Ti2PtNiSi2(0 1 0) surface in No. 11, 3.7 Å film
functional: PBE
remark: doubtful: it includes the strain energy of another functional's geometry
surface energy: 2.14 J m-2

CdAl2Se4 in No. 141, Zn_Cd, 1 in 4
functional: PBE0@PBE
calculated largest eigenvalue gap in the neighborhood of the Fermi level: 3.083 eV
calculated E_LUMO − E_HOMO: 3.083 eV
experiment: undoped CdAl2Se4 (I-4): band gap 3.07 eV (single crystal, 85 K, transmittance and reflectance)

In2AlAs3(1 0 0) surface in No. 119, 4.2 Å film
functional: PBEsol
conduction band minimum below the vacuum level: 3.69 eV

CsBiRe2O8 in No. 164
functional: r2SCAN
density ρ: 5.317 g/cm³
average nearest-neighbor distance: 1.941 Å
cell parameter a: 5.914 Å
unit cell dimension c: 8.685 Å
average distance between Re and its 4 nearest neighbours: 1.775 Å

rock-salt PbSe(0 0 1) surface in No. 225, 9.3 Å film
functional: LDA
conduction band minimum below the vacuum level: 4.00 eV
experiment: PbSe (Fm-3m): electron affinity 4.2 eV

GeCr2SiTe6 in No. 146, two-dimensional structure, 1 layer
functional: rVV10
magnetization M: 0.60 μB per atom

ZrSnS4 in P3m1, I substituting for S (site 3 of 8), 1 in 24
functional: LDA
remark: doubtful
total magnetic moment per cell: 0.000 Bohr magnetons
max. atomic spin moment m_s: 0.000 Bohr magnetons

MgZn2O3 in No. 44, Mn_Zn, 25% Mn
functional: PBEsol
total magnetic moment per cell: 5 Bohr magnetons
max. atomic spin moment m_s: 4.274 Bohr magnetons

ordered Sn0.75Ge0.25Se in No. 8, two-dimensional structure, 2 layers
functional: r2SCAN+rVV10
remark: doubtful
IP: 3.83 eV

SiO2, (100)-oriented film, about 8 Å thick
functional: HSEsol
calculated band-gap energy: 6.44 eV

HfTi2N3 in I4/mmm, neutral N vacancy (next to 1 Hf and 5 Ti), 30-atom cell
functional: PBEsol
density of states within about 0.4 eV of the Fermi energy: 0.412 states/eV per atom

Hf3ZrS8 in P-3m1, sheet, 2 layers
functional: revPBE
effective mass of electrons: 0.44 m_0

CsRbPdCl6 in F-43m, neutral Cl vacancy, 36-atom cell, from the pure elements
functional: LDA
remark: doubtful: it includes the strain energy of another functional's geometry
formation enthalpy: 1.89 eV

Fe3CoB2(1 1 0) surface in No. 42, 5.3 Å film
functional: LDA
surface energy: 3.45 J m-2

CoNiB2(1 1 0) surface in No. 38, 6.2 Å film
functional: PBE
vacuum work function: 5.34 eV

SiSe2(1 1 0) surface in No. 122, 12.1 Å film
functional: r2SCAN
calculated band-gap energy: 2.28 eV
experiment: bulk SiSe2 (phase not stated): band gap 2.4 eV